{"compound": "intermetallic CsPt₅GaPb₂", "space_group": "P4/mmm, no. 123", "method": "r2SCAN+rVV10", "volume [Å³ per atom]": 22.6}
{"compound": "C14 Laves phase ScTc₂", "method": "PBE", "volume [Å³ per atom]": 17.0}
{"compound": "C14 SrMg2", "space_group": "P63/mmc", "method": "r²SCAN", "volume [Å³ per atom]": 31.4, "experiment": "volume = 31.40 Å³/atom (diffraction)"}
{"compound": "Pb3Mg4TiO12", "space_group": "Pbca", "method": "r2SCAN+rVV10", "volume [Å³ per atom]": 11.9}
{"compound": "DyPtP", "space_group": "P-6m2", "method": "r²SCAN", "volume [Å³ per atom]": 18.9}
{"compound": "intermetallic BaLa₃Ru₂", "space_group": "P6/mmm, no. 191", "method": "r²SCAN", "volume [Å³ per atom]": 30.4}
{"compound": "YAuTe₂ (yttrium gold telluride)", "space_group": "C2/m, no. 12", "method": "r2SCAN+rVV10", "volume [Å³ per atom]": 32.5}
{"compound": "SrAlH4I", "space_group": "P-1", "method": "r2SCAN+rVV10", "volume [Å³ per atom]": 19.6}